Calculated properties

PBE gives a (1 1 0)-oriented surface of cadmium telluride (CdTe) (9.4 Å thick layer) a mean distance to the nearest neighbour of 2.804 Å, a distance between the film's outermost nuclei of 7.468 Å and a shortest distance between two atoms of 2.798 Å.
SevenNet-l3i5+D3(BJ) (machine-learned potential) gives a nanosheet of ordered GaSe₀.₅S₀.₅ (space group No. 12) (2-layer-thick film) a cleavage energy of 0.31 J/m².
PBE predicts that a neutral native O interstitial in Ag₂BiO₃ (space group No. 7) (24-atom host supercell, chemical potentials taken from the elemental phases) (remark: doubtful: it includes the strain energy of another functional's geometry) has a formation energy of 1.27 eV.
r2SCAN+rVV10 gives NbMoSi3C5 (space group Cm) a formation energy of 0.17 eV per atom.
MS2 gives a nanosheet of ZrPtS₂Se₂ (space group No. 6) (1 monolayer) a computed band gap of 0.89 eV.
PBEsol predicts that Zr₂NiZnAl₂(0 1 0) surface (space group No. 12) (5.7 Å thick layer) has a mean distance to the nearest neighbour of 2.557 Å, a distance between the film's outermost nuclei of 4.206 Å and a shortest distance between two atoms of 2.316 Å.
HSE06@PBE predicts that wolframite indium tantalate(0 0 1) surface (space group No. 13) (7.8 Å thick layer) has a computed smallest direct gap of 4.335 eV.
PBE+D3(BJ) gives a sheet of Bi2SeS2 (space group Pm) (1 layer) a cleavage energy of 0.36 J/m².
r2SCAN+D3(BJ)-ATM predicts that a neutral native N interstitial in ordered Zr₀.₂Ti₀.₈N (space group No. 166) (supercell size: 40 atoms) has a density of states within about 0.4 eV of the Fermi level of 0.369 states/eV per atom.
HSE06@PBE gives a nanosheet of ordered W₀.₅Mo₀.₅S₀.₅Se₁.₅ (space group No. 31) (4-layer-thick film) (remark: doubtful) an electron affinity of 3.32 eV.
r2SCAN+rVV10 gives ZrTiSn₃Se₁₀ (space group No. 8) a density of states within about 0.4 eV of the Fermi level of 0.175 states/eV per atom.
LDA gives bismuth(III) phosphate (BiPO₄) (space group No. 63) a volume of 13.1 Å³ per atom. Experimentally, BiPO4 (P21/m) has a volume of 13.44 Å³/atom (diffraction).
PBEsol predicts that a neutral O vacancy (site 5 of 6) in MgZn2O3 (space group P3m1) (36-atom cell) has a computed widest gap near the Fermi level of 0.770 eV and a computed gap between filled and empty levels of 0.770 eV. As measured, MgZn2O3 (alloy, P63mc) has a band gap of 3.99 eV (film, optical transmission).
SevenNet-l3i5 (machine-learned potential) gives cubic boron nitride(1 1 0) surface (12.7 Å thick layer) a surface energy of 2.19 J/m².
HSE06@PBE predicts that ordered InGa₀.₅Al₀.₅O₃ (space group No. 187) has a computed widest gap near the Fermi level of 3.465 eV and a computed gap between filled and empty levels of 3.465 eV.
PBEsol gives the (001) surface of HfPdSi (space group Pnma) (15.0 Å film) a work function of 3.93 eV.
PET-OMat-S (machine-learned potential) gives Ni12AlGaSi2 (space group I4/mmm) a transverse speed of sound in a polycrystal of 3.365 km/s and an elastic Debye temperature of 503.3 K.
SCAN gives Zn2GeSiN4 (space group Pc) (remark: doubtful: it includes the strain energy of another functional's geometry) a formation energy of -0.65 eV per atom.
HSE06 gives a nanosheet of ZrTi₂SnS₈ (space group No. 3) (2-layer-thick film) (remark: doubtful: the cells may differ in a second way, such as a distortion that only some of them made, so their differences needn't come from the stated change) an electron affinity of 5.76 eV.
PBEsol gives a substitutional Sb impurity at the Te site (site 1 of 2) in ordered PbS₀.₂Se₀.₄Te₀.₄ (space group No. 8) (1 out of 6) a substitution energy of 1.37 eV.
PET-OMat-S (machine-learned potential) predicts that a neutral vacancy on the Ge sublattice (site 2 of 2) in GeSi₂N₄ (space group No. 6) (28-atom host supercell, chemical potentials taken from the elemental phases) has a formation energy of 8.54 eV.
PBE gives a (0 1 0)-oriented surface of tantala (Ta₂O₅) (space group No. 65) (19.5 Å thick layer) (remark: doubtful: it includes the strain energy of another functional's geometry) a surface energy of 0.55 J/m².
PW91 predicts that tetragonal lithium metaborate(1 1 0) surface (4.5 Å thick layer) (remark: doubtful: it includes the strain energy of another functional's geometry) has a surface energy of 0.66 J/m².
PBEsol gives ordered ScSbSe₀.₅Te₂.₅(0 1 0) surface (space group No. 8) (6.0 Å thick layer) a mean distance to the nearest neighbour of 2.777 Å, a distance between the film's outermost nuclei of 7.804 Å and a shortest distance between two atoms of 2.567 Å.